{"formula": "Ni4P2O9", "sg": "Pnma", "xc": "TM", "remark": "doubtful: it includes the strain energy of another functional's geometry", "E_form [eV/atom]": -1.48}
{"formula": "Be2HgZn2Se5", "sg": "R3m", "case": "-1.5% uniaxial strain along [11-20]", "xc": "PET-OMat-S (machine-learned potential)", "mean atomic volume [Å³ per atom]": 22.2}
{"formula": "C4HN5", "sg": "P21/c", "case": "at 6 GPa", "xc": "PET-OMAD-S+D3(BJ) (machine-learned potential)", "mean atomic volume [Å³ per atom]": 9.6, "measured": "C4HN5 (P21/c) at ambient pressure: volume = 12.52 Å³/atom (110 K, diffraction)"}
{"formula": "Na2CuSnCl6", "sg": "R3", "case": "at 2 GPa", "xc": "DFT-r2SCAN", "dilatation ΔV/V [%]": -4.995}
{"formula": "Cr2NiZn", "sg": "P4/mmm", "xc": "DFT (LDA)", "E_form [eV/atom]": 0.09}
{"formula": "BaSrLa2N2O2", "sg": "R3m", "case": "R3m order with 20% unlike pairs", "xc": "DFT-r2SCAN", "mean atomic volume [Å³ per atom]": 19.0}
{"formula": "BaTaP2", "sg": "R-3m", "xc": "DFT-r2SCAN", "volumetric mass density [g/cc]": 7.046, "mean NN distance [Å]": 2.718, "unit-cell edge length a [Å]": 3.789, "cell parameter along the c axis [Å]": 21.62, "⟨dNN⟩ (Ta site, 6-fold coordination) [Å]": 2.583}
{"formula": "Ti2V3Fe", "sg": "R-3m", "xc": "HSEsol", "remark": "without LO-TO splitting", "maximum zone-center phonon frequency (no LO-TO splitting) [cm⁻¹]": 421}
{"formula": "CsRbCd2SbAs", "sg": "Amm2", "xc": "PET-OMAD-S (machine-learned potential)", "E_form [eV/atom]": -0.40}
{"formula": "cadmium titanium oxide (CdTiO3)", "sg": "Pnma", "case": "+1.6% uniaxial strain along [001]", "xc": "DFT-r2SCAN", "unit-cell edge length a [Å]": 5.404, "b-axis length [Å]": 7.617, "cell parameter along the c axis [Å]": 5.407, "volumetric mass density [g/cc]": 6.215, "mean NN distance [Å]": 2.032, "shortest Ti–neighbor distance in the first coordination shell [Å]": 1.970, "measured": "CdTiO3 (Pnma): a = 5.422, b = 7.62, c = 5.307 Å (295 K, neutron powder diffraction, on the paper's own axes); unstrained CdTiO3 (orthorhombic, Pnma): density = 6.5 g/cm³ (298 K)"}
{"formula": "In3AlNAs3", "sg": "P3m1", "case": "+2.4% biaxial strain in the (0001) plane", "xc": "r2SCANh", "calculated Eg^dir [eV]": 0.201}
{"formula": "C7H5NO5", "sg": "P-1", "case": "-0.8% biaxial strain in the (100) plane", "xc": "rVV10", "hole eff. mass (directional harmonic avg.) [mₑ]": 3.091, "strain energy per atom [meV per atom]": 0.106, "mean in-plane stress (negative in compression) [GPa]": -0.186}
{"formula": "ScAuAl", "sg": "P-62m", "xc": "DFT-HSE06", "calculated energy gap [eV]": 0.00}
{"formula": "MnFe3PtNi3", "sg": "P-4m2", "xc": "TASK", "electronic density of states near the Fermi level (within about 0.2 eV) [states/eV per atom]": 0.648, "electron spin polarization in an energy window around EF [%]": 31.65, "largest single-site spin moment (m_max) [Bohr magnetons]": 3.710}
{"formula": "Cd4Hg2S5Se", "sg": "P3m1", "xc": "Stillinger-Weber (force field)", "Hill shear modulus [GPa]": 33.19, "isotropic Young's modulus in the Voigt–Reuss–Hill (VRH) scheme [GPa]": 84.19, "elastic tensor component C11 [GPa]": 107.7, "elastic tensor component C12 [GPa]": 38.49, "elastic tensor component C13 [GPa]": 35.17, "elastic tensor component C33 [GPa]": 112.5}
{"formula": "UAu2", "sg": "P6/mmm", "xc": "PET-OMat-S (machine-learned potential)", "remark": "not the ground state", "mean atomic volume [Å³ per atom]": 20.7, "measured": "volume = 20.31 Å³/atom (diffraction)"}
{"formula": "Co8Sn", "sg": "I4/mmm", "case": "spins ferromagnetic", "xc": "WC", "magnetic moment per atom [Bohr magnetons per atom]": 1.24}
{"formula": "ordered Zr0.75Ti0.25O2", "sg": "P-43m", "xc": "G0W0+BSE", "Eb (lowest direct exciton) [eV]": 0.572, "energy of the first bright exciton [eV]": 4.840, "n_BSE(589 nm)": 2.333}
{"formula": "PbCd2Se2Te", "sg": "P3m1", "xc": "DFT-PBEsol", "E_form [eV/atom]": -0.42}
{"formula": "AlB3N2P2", "case": "two-dimensional structure", "xc": "GFN1-xTB (tight binding)", "calculated Eg^dir [eV]": 1.540}
{"formula": "TaMoN2", "sg": "Pmm2", "case": "Pmm2 order with 33% unlike pairs", "xc": "PET-OMAD-S (machine-learned potential)", "E − E(Pmm2 order, 17% unlike pairs) [meV per atom]": -11.41}
{"formula": "BeZn3Te3S", "sg": "R3m", "xc": "DFT-HSE06", "calculated energy gap [eV]": 2.14}
{"formula": "Ir7Ni", "sg": "Fm-3m", "case": "-1.5% uniaxial strain along [110]", "xc": "DFT-PBEsol", "mean atomic volume [Å³ per atom]": 13.7}
{"formula": "Al7PAs2Sb4", "sg": "R3m", "xc": "GW (G0W0 from PBEsol)", "calculated energy gap [eV]": 1.12}
{"formula": "LiSbO2", "sg": "P21/m", "xc": "MACE-MPA-0+D3(BJ) (machine-learned potential)", "remark": "doubtful: it relaxed to a cell whose proportions differ from the given one's by over 8%", "Hill shear modulus [GPa]": 13.96, "isotropic Young's modulus in the Voigt–Reuss–Hill (VRH) scheme [GPa]": 37.04, "Hill-averaged Poisson ratio": 0.326, "polycrystalline longitudinal sound velocity [km/s]": 3.369, "aggregate shear-wave velocity VS [km/s]": 1.711, "ΘD (elastic) [K]": 236.9}
{"formula": "FeRh4ZnSn2", "sg": "P4/mmm", "xc": "DFT-PBEsol", "remark": "not the ground state", "lowest optical phonon frequency at Γ (imaginary shown as negative) [cm⁻¹]": 106.8}
{"formula": "Ce2ZrO6", "sg": "P-3m1", "xc": "DFT-PBEsol", "volumetric mass density [g/cc]": 6.984, "unit-cell edge length a [Å]": 3.758, "cell parameter along the c axis [Å]": 9.085, "⟨dNN⟩ (Zr site, 8-fold coordination) [Å]": 2.228}
{"formula": "In7P4As3", "sg": "R3m", "xc": "vdW-DF-C09", "mean atomic volume [Å³ per atom]": 27.2}
{"formula": "carbon diselenide (CSe2)", "sg": "P42/mnm", "case": "at 2 GPa", "xc": "r2SCAN+D3(BJ)", "electron effective mass [mₑ]": 0.71}
{"formula": "SrNiPdInSi", "sg": "Pma2", "xc": "DFT-r2SCAN", "electronic density of states near the Fermi level (within about 0.4 eV) [states/eV per atom]": 0.551}
{"formula": "Sr2LaWO6", "sg": "C2/m", "case": "+0.5% biaxial strain in the (001) plane", "xc": "CHGNet 0.3.0 (machine-learned potential)", "strain energy per atom [meV per atom]": 0.228, "mean in-plane stress (negative in compression) [GPa]": 0.454}
{"formula": "Ba2La2CuAgO8", "sg": "Amm2", "xc": "BEEF-vdW", "remark": "doubtful: it includes the strain energy of another functional's geometry", "E_form [eV/atom]": -2.15}